{"compound": "orthorhombic Al₄P₃As", "space_group": "Pmm2, no. 25", "method": "HSE06@PBE", "calculated band gap [eV]": 2.0}
{"compound": "YInGa2O6", "space_group": "R3", "system": "on the lattice of ScInGa2O6", "method": "PBEsol", "static relative permittivity": 14}
{"compound": "orthorhombic MnCoB₂", "space_group": "Pmn2₁, no. 31", "method": "PBE", "d_max from Mn to its first coordination shell [angstrom]": 2.198}
{"compound": "rhombohedral BST50 (BaSrTi₂O₆)", "space_group": "R3m, no. 160", "system": "-2% biaxial strain in the (0001) plane", "method": "PBEsol+U", "calculated smallest direct gap [eV]": 2.233, "observed": "BaSrTi2O6 (alloy, Pm-3m): smallest direct gap 3.96 eV (film, optical transmittance)"}
{"compound": "CaV2O6", "space_group": "C2/m", "system": "at 3 GPa", "method": "PBE", "directional harmonic mean hole mass ⟨1/m_h*⟩⁻¹ [mₑ]": 2.240}
{"compound": "monoclinic YSc₆AlN₈", "space_group": "C2/m, no. 12", "method": "PET-OMat-S (machine-learned potential)", "K_0 [GPa]": 189}
{"compound": "tetragonal RuIrGeSi", "space_group": "P4mm, no. 99", "system": "+1% biaxial strain in the (001) plane, other dimensions held", "method": "PBEsol", "DOS near E_F (about ±0.2 eV) [states/eV per atom]": 0.519, "mean magnitude of the group velocity on the Fermi surface [10⁵ m/s]": 4.564, "elastic strain energy [meV per atom]": 4.319, "mean in-plane stress σ_∥ (positive = tensile) [GPa]": 5.031}
{"compound": "monoclinic Pt₂Ni₂GeSi₃", "space_group": "Pm, no. 6", "method": "LDA", "DOS near E_F (about ±0.2 eV) [states/eV per atom]": 0.263}
{"compound": "HfTaNb2C4", "space_group": "Cmmm", "method": "MACE-MPA-0 (machine-learned potential)", "heat of formation [eV per atom]": -0.7}
{"compound": "monoclinic CrFeB₈", "space_group": "C2/m, no. 12", "method": "PW91", "DOS near E_F (about ±0.2 eV) [states/eV per atom]": 0.116}
{"compound": "CsO3Cl", "space_group": "R3m", "system": "on the lattice of RbO3Cl", "method": "r2SCAN", "K_0 [GPa]": 36}
{"compound": "CoZnOS", "space_group": "P3m1", "system": "+2.4% biaxial strain in the (0001) plane", "method": "PBEsol", "out-of-plane strain ε_⊥ for the (0001) orientation [%]": -1.758}
{"compound": "monoclinic Cu₃Al₂", "space_group": "C2/m, no. 12", "system": "+1% biaxial strain in the (001) plane", "method": "PET-OMat-S (machine-learned potential)", "elastic strain energy [meV per atom]": 0.637, "mean in-plane stress σ_∥ (positive = tensile) [GPa]": 0.771}
{"compound": "hafnium oxide (HfO₂)", "system": "2D sheet", "method": "revPBE", "conduction-band effective mass [mₑ]": 1.44}
{"compound": "cubic cesium hexafluoromanganate(IV) (Cs₂MnF₆)", "space_group": "Fm3̄m, no. 225", "system": "on the lattice of Rb2MnF6", "method": "PBE0", "largest atomic spin magnetic moment [μ_B]": 2.861}
{"compound": "cubic AgCu₂In", "space_group": "F4̄3m, no. 216", "method": "PBEsol", "lowest optical phonon frequency at Γ (imaginary shown as negative) [cm^-1]": 115.9}
{"compound": "orthorhombic KCu₂TaSe₄", "space_group": "Ama2, no. 40", "system": "+2% biaxial strain in the (010) plane, other dimensions held", "method": "PBEsol", "remark": "doubtful", "mean in-plane stress σ_∥ (positive = tensile) [GPa]": 1.204}
{"compound": "rhombohedral LiHTaNbO₆", "space_group": "R3, no. 146", "method": "PBEsol", "remark": "doubtful", "conduction-band effective mass [mₑ]": 1.59}
{"compound": "antiferrodistortive strontium titanate", "system": "-2.4% biaxial strain in the (001) plane", "method": "PBE", "mean atomic volume [Å^3/atom]": 12, "observed": "unstrained SrTiO3 (I4/mcm): volume 11.84 Å³/atom (diffraction)"}
{"compound": "rhombohedral Nb₄CrN₅", "space_group": "R3̄m, no. 166", "method": "PET-OMat-S (machine-learned potential)", "Hill shear modulus [GPa]": 93.02, "E_VRH [GPa]": 250.3, "C11 [GPa]": 411.1, "C12 [GPa]": 182.3, "C13 [GPa]": 229.9, "C33 [GPa]": 329.0}
{"compound": "h-boron nitride", "space_group": "P6₃/mmc, no. 194", "system": "-3% uniaxial strain along [11-20]", "method": "GW (G0W0 from PBEsol)", "calculated smallest direct gap [eV]": 5.205, "observed": "BN (hexagonal (layered), P63/mmc): smallest direct gap 6.42 eV (film, 300 K, photocurrent excitation spectroscopy)"}
{"compound": "orthorhombic sodium ferrate (Na₂FeO₄)", "space_group": "Cmcm, no. 63", "system": "-0.8% biaxial strain in the (001) plane", "method": "PBE", "largest atomic spin magnetic moment [μ_B]": 1.179, "elastic strain energy [meV per atom]": 0.316, "mean in-plane stress σ_∥ (positive = tensile) [GPa]": -0.483}
{"compound": "tetragonal FeCo₂Ni", "space_group": "P4/mmm, no. 123", "method": "EAM (force field)", "C44 [GPa]": 104.9, "Hill-averaged Poisson ratio": 0.342, "isotropic aggregate V_P [km s⁻¹]": 5.251, "aggregate shear-wave velocity V_S [km s⁻¹]": 2.576, "elastic Debye temperature θ_D [K]": 384.9}
{"compound": "tetragonal Nb₃RuCN₂", "space_group": "I4mm, no. 107", "system": "at 2 GPa", "method": "r2SCAN", "DOS near E_F (about ±0.2 eV) [states/eV per atom]": 0.529}
{"compound": "tetragonal aluminum niobate (AlNbO₄)", "space_group": "P4̄m2, no. 115", "method": "PBE", "remark": "doubtful: it includes the strain energy of another functional's geometry", "heat of formation [eV per atom]": -2.6}
{"compound": "Fe2Co2PtNi", "space_group": "P4mm", "system": "+2.4% biaxial strain in the (001) plane", "method": "SevenNet-0 (machine-learned potential)", "elastic strain energy [meV per atom]": 2.171, "mean in-plane stress σ_∥ (positive = tensile) [GPa]": 1.040}
{"compound": "trigonal CdSn₂SSe₂", "space_group": "P3m1, no. 156", "method": "r2SCAN+rVV10", "heat of formation [eV per atom]": -0.5}
{"compound": "CuAu-ordered InGaSb₂", "method": "PBE", "lowest optical phonon frequency at Γ (imaginary shown as negative) [cm^-1]": 43.47}
{"compound": "monoclinic sodium bismuth titanate (NaBiTi₂O₆)", "space_group": "C2/m, no. 12", "system": "+1% biaxial strain in the (100) plane", "method": "PBE", "conduction-band effective mass [mₑ]": 1.68}
{"compound": "trigonal Ba₃PbTa₂O₉", "space_group": "P3̄m1, no. 164", "method": "HSE06@PBE", "calculated smallest direct gap [eV]": 3.853}
{"compound": "rhombohedral Mo₆PbS₈", "space_group": "R3̄, no. 148", "system": "-3% biaxial strain in the (0001) plane", "method": "GFN1-xTB (tight binding)", "mean atomic volume [Å^3/atom]": 19, "observed": "unstrained Mo6PbS8 (R-3): volume 18.63 Å³/atom (diffraction)"}
{"compound": "HfGeSn2O8", "space_group": "Pmm2", "method": "rVV10", "heat of formation [eV per atom]": -2.1}